{"formula": "TiVO₄", "sg": "P1̄, No. 2", "xc": "HISS", "remark": "doubtful", "calculated widest band gap in the vicinity of the Fermi level [eV]": 3.956}
{"formula": "Cd₄Zn₂S₃Te₃", "sg": "P3m1, No. 156", "case": "neutral Cd self-interstitial, 36-atom simulation cell", "xc": "N12-SX", "calculated widest band gap in the vicinity of the Fermi level [eV]": 0.844, "calculated energy gap between occupied and unoccupied states [eV]": 0.844}
{"formula": "CdZn4Te5", "sg": "Cm", "case": "neutral Zn vacancy (site 4 of 4), 30-atom cell", "xc": "r2SCAN", "remark": "doubtful: the moment doesn't fit the electron count, so bands are partly filled on this k-mesh", "calculated widest band gap in the vicinity of the Fermi level [eV]": 1.604, "calculated energy gap between occupied and unoccupied states [eV]": 0.000}
{"formula": "Mg₂CoWO₆", "sg": "R3, No. 146", "case": "Ni atom occupying a Mg lattice site (site 1 of 2), substitution level 1/8", "xc": "HSE06", "calculated widest band gap in the vicinity of the Fermi level [eV]": 3.525, "calculated energy gap between occupied and unoccupied states [eV]": 3.525, "net μ_spin per cell [Bohr magnetons]": 14, "largest local spin magnetic moment μ_spin [Bohr magnetons]": 2.662}
{"formula": "Na₃InP₂", "sg": "P2₁/c, No. 14", "case": "Sn atom occupying an In lattice site (site 1 of 2), substitution level 1/8", "xc": "rSCAN", "calculated widest band gap in the vicinity of the Fermi level [eV]": 0.932, "calculated energy gap between occupied and unoccupied states [eV]": 0.000, "experimental value": "undoped Na3InP2 (P21/c): band gap = 1.37 eV (powder, UV-Vis reflectance)"}
{"formula": "In₅Ga₃TeSe₇", "sg": "Pm, No. 6", "xc": "HSE06+D3(BJ)", "calculated widest band gap in the vicinity of the Fermi level [eV]": 1.270, "calculated energy gap between occupied and unoccupied states [eV]": 1.270}
{"formula": "wurtzite InAs", "sg": "P63mc", "case": "Ca substituting for In, 1 in 18", "xc": "HSE06", "calculated widest band gap in the vicinity of the Fermi level [eV]": 0.473, "calculated energy gap between occupied and unoccupied states [eV]": 0.000, "experimental value": "InAs (wurtzite, P63mc): band gap = 0.48 eV (nanostructure, 10 K, polarized photocurrent spectroscopy)"}
{"formula": "K₂Cr₂O₇", "sg": "C2/c, No. 15", "case": "neutral O vacancy (site 4 of 4), 44-atom simulation cell", "xc": "HSE06", "calculated widest band gap in the vicinity of the Fermi level [eV]": 2.896, "calculated energy gap between occupied and unoccupied states [eV]": 2.896, "net μ_spin per cell [Bohr magnetons]": 2, "largest local spin magnetic moment μ_spin [Bohr magnetons]": 1.495}
{"formula": "HfTe₅", "case": "neutral Hf-on-Te antisite (site 5 of 5) in a sheet, 30-atom simulation cell", "xc": "TASK", "remark": "doubtful: a label or description may not fit the structure that was computed", "calculated widest band gap in the vicinity of the Fermi level [eV]": 1.055, "calculated energy gap between occupied and unoccupied states [eV]": 1.055}
{"formula": "Cs₂HfF₄Cl₂", "sg": "C2/m, No. 12", "case": "S atom occupying a Cl lattice site, substitution level 1/8", "xc": "HSE06", "calculated widest band gap in the vicinity of the Fermi level [eV]": 3.726, "calculated energy gap between occupied and unoccupied states [eV]": 2.042, "net μ_spin per cell [Bohr magnetons]": 1, "largest local spin magnetic moment μ_spin [Bohr magnetons]": 0.720}
{"formula": "ScInGaN₃", "sg": "Cm, No. 8", "case": "neutral Sc-on-Ga antisite (site 1 of 2), 36-atom simulation cell", "xc": "B1WC", "calculated widest band gap in the vicinity of the Fermi level [eV]": 2.547, "calculated energy gap between occupied and unoccupied states [eV]": 2.547}
{"formula": "Nb₂WMo₂S₁₀", "case": "Fe atom occupying a Mo lattice site (site 2 of 2) in a sheet, substitution level 1/4", "xc": "HSE06", "calculated widest band gap in the vicinity of the Fermi level [eV]": 0.757, "calculated energy gap between occupied and unoccupied states [eV]": 0.080}
{"formula": "In₄Ga₁₂AsSe₁₅", "sg": "P1, No. 1", "xc": "HSE06+D3(BJ)", "calculated widest band gap in the vicinity of the Fermi level [eV]": 1.010, "calculated energy gap between occupied and unoccupied states [eV]": 0.000}
{"formula": "orthorhombic ZnSiN₂", "xc": "HSE06", "calculated widest band gap in the vicinity of the Fermi level [eV]": 4.892, "calculated energy gap between occupied and unoccupied states [eV]": 4.892}
{"formula": "Hf3ZrS5Se3", "sg": "P3m1", "xc": "B3LYP", "calculated widest band gap in the vicinity of the Fermi level [eV]": 1.239, "calculated energy gap between occupied and unoccupied states [eV]": 1.239}
{"formula": "ReSi₅N₈", "sg": "P1, No. 1", "case": "near configuration", "xc": "PBEsol", "remark": "doubtful", "calculated widest band gap in the vicinity of the Fermi level [eV]": 0.836}
{"formula": "RaMoF₆", "sg": "R3̄m, No. 166", "case": "Cl atom occupying a F lattice site, substitution level 1/18", "xc": "r2SCAN0", "remark": "doubtful: the cell isn't fully relaxed", "calculated widest band gap in the vicinity of the Fermi level [eV]": 3.310, "calculated energy gap between occupied and unoccupied states [eV]": 3.310, "net μ_spin per cell [Bohr magnetons]": 6, "largest local spin magnetic moment μ_spin [Bohr magnetons]": 1.266}
{"formula": "β-PbO", "sg": "Pbcm, No. 57", "case": "Si atom occupying a Pb lattice site, substitution level 1/16", "xc": "r2SCAN+rVV10", "calculated widest band gap in the vicinity of the Fermi level [eV]": 1.404, "calculated energy gap between occupied and unoccupied states [eV]": 0.937, "experimental value": "undoped PbO (β-PbO massicot, orthorhombic, Pbcm): band gap = 2.7 eV"}
{"formula": "M-YTaO4", "sg": "C2/c", "case": "Ir substituting for Y, 1 in 4", "xc": "mBJ", "calculated widest band gap in the vicinity of the Fermi level [eV]": 2.576, "calculated energy gap between occupied and unoccupied states [eV]": 2.576, "experimental value": "undoped YTaO4 (C2/c): optical gap = 5.0 eV (single crystal, absorption edge from Tauc plots of polarized transmittance)"}
{"formula": "Ge", "sg": "P43212", "case": "Ta substituting for Ge (site 2 of 2), 2.08% Ta", "xc": "HSE06", "calculated widest band gap in the vicinity of the Fermi level [eV]": 0.437, "calculated energy gap between occupied and unoccupied states [eV]": 0.000}
{"formula": "AlF3", "sg": "Pm-3m", "case": "neutral He interstitial, 64-atom cell", "xc": "HSE06", "calculated widest band gap in the vicinity of the Fermi level [eV]": 10.19, "calculated energy gap between occupied and unoccupied states [eV]": 10.19, "experimental value": "undoped AlF3 (R-3c): band gap = 11.0 eV (approximate value)"}
{"formula": "CsH₂I", "sg": "Pmmn, No. 59", "case": "S atom occupying an I lattice site, substitution level 1/8", "xc": "WC", "calculated widest band gap in the vicinity of the Fermi level [eV]": 3.555, "calculated energy gap between occupied and unoccupied states [eV]": 0.172}
{"formula": "MgCd₂HgTe₄", "sg": "P3m1, No. 156", "case": "neutral Te vacancy (next to 1 Hg and 3 Mg), 32-atom simulation cell", "xc": "r2SCAN+D3(BJ)", "calculated widest band gap in the vicinity of the Fermi level [eV]": 1.003, "calculated energy gap between occupied and unoccupied states [eV]": 1.003}
{"formula": "Bi₃InSb₂Te₉", "case": "2D slab", "xc": "PBEsol", "calculated widest band gap in the vicinity of the Fermi level [eV]": 0.614, "calculated energy gap between occupied and unoccupied states [eV]": 0.614}
{"formula": "Ga₄Al₁₉InP₁₂Sb₁₂", "sg": "Cm, No. 8", "xc": "HISS", "calculated widest band gap in the vicinity of the Fermi level [eV]": 1.308, "calculated energy gap between occupied and unoccupied states [eV]": 1.308}
{"formula": "ordered AgTe₀.₅S₀.₅", "sg": "Pc, No. 7", "case": "neutral F interstitial defect, 32-atom simulation cell", "xc": "HSE06", "calculated widest band gap in the vicinity of the Fermi level [eV]": 0.683, "calculated energy gap between occupied and unoccupied states [eV]": 0.000}
{"formula": "GeSb₂SeTe₃", "sg": "Cm, No. 8", "case": "Li atom occupying a Ge lattice site (next to 3 Te), substitution level 1/6", "xc": "MGGAC", "calculated widest band gap in the vicinity of the Fermi level [eV]": 0.267, "calculated energy gap between occupied and unoccupied states [eV]": 0.000}
{"formula": "kusachiite (Bi₂CuO₄)", "case": "Cl atom occupying an O lattice site, substitution level 1/16", "xc": "r2SCAN+D4", "remark": "not the ground state", "calculated widest band gap in the vicinity of the Fermi level [eV]": 0.464, "calculated energy gap between occupied and unoccupied states [eV]": 0.000, "experimental value": "undoped Bi2CuO4 (P4/ncc): optical gap = 1.76 eV (UV-vis absorption edge)"}
{"formula": "Rb₂VMnF₆", "sg": "Fm3̄m, No. 225", "case": "neutral F vacancy, 30-atom simulation cell", "xc": "DD-r2SCANH", "calculated widest band gap in the vicinity of the Fermi level [eV]": 3.128, "calculated energy gap between occupied and unoccupied states [eV]": 3.128, "net μ_spin per cell [Bohr magnetons]": 5, "largest local spin magnetic moment μ_spin [Bohr magnetons]": 4.670}
{"formula": "Ca₆PtO₈", "sg": "Fm3̄m, No. 225", "case": "neutral O self-interstitial, 30-atom simulation cell", "xc": "r2SCAN", "calculated widest band gap in the vicinity of the Fermi level [eV]": 1.989, "calculated energy gap between occupied and unoccupied states [eV]": 1.989}
{"formula": "Mg₂Zn₃Se₂Te₃", "sg": "Cm, No. 8", "case": "Cu atom occupying a Zn lattice site (site 1 of 3), substitution level 1/9", "xc": "PBEsol+D3(BJ)", "calculated widest band gap in the vicinity of the Fermi level [eV]": 0.380, "calculated energy gap between occupied and unoccupied states [eV]": 0.000}
{"formula": "high-pressure clinoenstatite (MgSiO3)", "sg": "C2/c", "case": "Pb substituting for Si, 1 in 8", "xc": "DD-RSH-CAM", "calculated widest band gap in the vicinity of the Fermi level [eV]": 6.864, "calculated energy gap between occupied and unoccupied states [eV]": 6.864, "experimental value": "undoped MgSiO3 (enstatite, Pbca): band gap = 8.8 eV (300 K, normal-incidence specular reflectance)"}